Computed values

Within optPBE-vdW, NaLaIn₂I₆ (R3) is found to have a formation enthalpy of -1.37 eV per atom.

Measurements on La3S4 (I-43d) find a formation enthalpy of -401 kcal/mol (298 K). La3S4 (I-43d) was studied in PBEsol, where its formation enthalpy equals -2.26 eV per atom.

La2Rh4NiAs3 (P-4m2) was studied in PBEsol, where its formation enthalpy equals -0.86 eV per atom.

Within SevenNet-l3i5 (machine-learned potential), Cu₂Au₆In (Immm) (remark: doubtful: it relaxed to a cell whose proportions differ from the given one's by over 8%) is found to have a formation enthalpy of -0.06 eV per atom.

Au₂CuTiTe₄ (I4̄2m) was studied in vdW-DF2 (remark: doubtful: it includes the strain energy of another functional's geometry), where its formation enthalpy equals -0.02 eV per atom.

Fe4Co3Mn (I4/mmm) was studied in BEEF-vdW (remark: doubtful: it includes the strain energy of another functional's geometry), where its formation enthalpy equals 0.02 eV per atom.

In the lab, K2S2 (P-62m) shows a formation enthalpy of -432 kJ/mol (powder, 298.15 K, National Bureau of Standards selected value from evaluated thermochemical measurements). Within LDA, dipotassium disulfide (P6₃/mmc) (initially NiAs-type) (remark: doubtful: it includes the strain energy of another functional's geometry) is found to have a formation enthalpy of -0.47 eV per atom.

Cs₃GeSb₃ (Cm) was studied in MACE-MPA-0 (machine-learned potential), where its formation enthalpy equals -0.35 eV per atom.

Mg₂SiGeP₂As₂ (P1) (P1 ordering, 50% unlike pairs) was studied in PET-OMat-S+D3(BJ) (machine-learned potential), where its formation enthalpy equals -0.29 eV per atom.

Within PET-OMat-S (machine-learned potential), Ga₆AlN₃As₄ (R3m) is found to have a formation enthalpy of -0.14 eV per atom.

Ru₂NiCu₂Al₅ (Cm) was studied in PBEsol, where its formation enthalpy equals -0.36 eV per atom.

V₅OsSi₂ (P4̄m2) was studied in RPA@r2SCAN, where its formation enthalpy equals -0.52 eV per atom.

Nb₅V₂ (R3̄m) was studied in HSE06 (remark: doubtful: it includes the strain energy of another functional's geometry), where its formation enthalpy equals 0.04 eV per atom.

Au₄Sn₂BiSb (P2) was studied in PET-MAD-S 1.6 (machine-learned potential), where its formation enthalpy equals 0.01 eV per atom.

SOI₂ (P2₁/m) was studied in r2SCAN+D4 (remark: doubtful: it includes the strain energy of another functional's geometry), where its formation enthalpy equals -0.48 eV per atom.

Within r2SCAN, ZnCu₇ (Fm3̄m) is found to have a formation enthalpy of -0.03 eV per atom.

Within HSE06, Na₂K₂ZnBi₂ (R3̄m) is found to have a formation enthalpy of -0.37 eV per atom.

Within r2SCAN+D3(BJ), C₁₀H₁₆N₂O₃Se₄ (C2/c) is found to have a formation enthalpy of -0.14 eV per atom.

ZnAu₅P (P4/mmm) was studied in PBEsol, where its formation enthalpy equals 0.02 eV per atom.

SrTeSe₂ (P4mm) was studied in RPA@r2SCAN (remark: doubtful: it includes the strain energy of another functional's geometry), where its formation enthalpy equals -1.05 eV per atom.

ScAl₂SiNO (R3̄m) was studied in MACE-MPA-0 (machine-learned potential) (remark: doubtful: it relaxed to a cell whose proportions differ from the given one's by over 8%), where its formation enthalpy equals -1.42 eV per atom.

Within MACE-MPA-0 (machine-learned potential), Mn₄WIn₃ (P4/mmm) is found to have a formation enthalpy of 0.15 eV per atom.

Li₄AuCu₃ (Pmm2) was studied in MS0 (remark: doubtful: it includes the strain energy of another functional's geometry), where its formation enthalpy equals -0.13 eV per atom.

Cs₂RbAgF₆ (Fm3̄m) was studied in optB88-vdW, where its formation enthalpy equals -2.31 eV per atom.

Ta5WCr4 (P4/mmm) was studied in GAM, where its formation enthalpy equals 0.04 eV per atom.

Within r2SCAN, YCu₂Si (Cmcm) is found to have a formation enthalpy of -0.47 eV per atom.

Within PBEsol, CaLaGdCu₆ (P6/mmm) is found to have a formation enthalpy of -0.13 eV per atom.

Within r2SCAN, TiW₂Mn (P4/nmm) is found to have a formation enthalpy of -0.02 eV per atom.

Within TPSS, Hf₃CN₂ (C2/m) (C2/m ordering, 44% unlike pairs) (remark: doubtful: it includes the strain energy of another functional's geometry) is found to have a formation enthalpy of -1.66 eV per atom.

Pb₄SnSe₂Te₃ (R3m) was studied in HSE06, where its formation enthalpy equals -0.48 eV per atom.

Ga2AlSb2P (Imm2) was studied in PBEsol, where its formation enthalpy equals -0.21 eV per atom.

Within r2SCAN+D3(BJ), C₆H₉TlF₃NO (P2₁/c) is found to have a formation enthalpy of -0.59 eV per atom.